| formula | space group | case | expt. | theory | remark | result |
|---|---|---|---|---|---|---|
| CoPdNi4 | P3m1 | - | - | SCAN+rVV10 | doubtful: it includes the strain energy of another functional's geometry | formation energy 0.06 eV/atom |
| Al2S5SeZn3 | R3 | (0001) in-plane biaxial strain of -1.5% | - | DFT-LDA | - | calculated smallest direct gap 2.300 eV |
| MoSe3TeZr | P3m1 | - | - | TM | doubtful: it includes the strain energy of another functional's geometry | formation energy -0.79 eV/atom |
| famatinite (Cu3S4Sb) | - | - | Cu3S4Sb (I-42m): highest zone-centre phonon 340 cm⁻¹ (nanostructure, micro-Raman) | GGA-PBEsol | without LO-TO splitting | highest zone-center phonon 306 cm-1 |
| Cd2La3Sn2 | Immm | - | - | r²SCAN | - | density 6.697 g/cm³; mean distance to the nearest neighbour 3.046 Å; lattice constant a 4.610 Å; lattice constant b 4.649 Å; lattice constant c 20.34 Å; mean distance from Cd to its 3 nearest neighbours 2.797 Å |
| Ti2Ni3Al | P4/mmm | - | - | HSE | - | elastic constant C33 241.3 GPa; elastic constant C44 75.77 GPa; Poisson's ratio (Hill average) 0.326 |
| MoW3O12 | Pm | -0.8% biaxial strain in the (001) plane | - | r²SCAN | without LO-TO splitting | highest zone-center phonon 1064 cm-1 |
| GaN | - | - | band gap 3.36 eV (bulk) | HSE | - | calculated band gap 3.24 eV |
| TaNbZnNi | P4mm | - | - | GGA-PBEsol | - | bulk modulus 182 GPa |
| ordered In0.8Al0.2N | R3m | - | - | GFN1-xTB (tight binding) | - | lowest optical phonon at the zone centre (negative if imaginary) 43.10 cm⁻¹ |
| CdLiO2Rb | P3m1 | - | - | vdW-DF-cx | - | volume 15.7 Å³/atom |
| Pb4GeSe2Te3 | R3m | - | - | r²SCAN | - | electron effective mass 0.15 m_e |
| BrHILa | P63mc | - | - | r2SCAN+rVV10 | - | volume 27.6 Å³/atom |
| Mg5S2SeTe2 | Cm | - | - | r²SCAN | - | electron effective mass 0.23 m_e |
| ordered In0.2Ga0.8P | R3m | - | - | SG4 | - | calculated smallest direct gap 1.135 eV |
| Ba2FO3Y | P4/nmm | - | - | r2SCAN+D3(BJ)-ATM | - | calculated smallest direct gap 3.878 eV |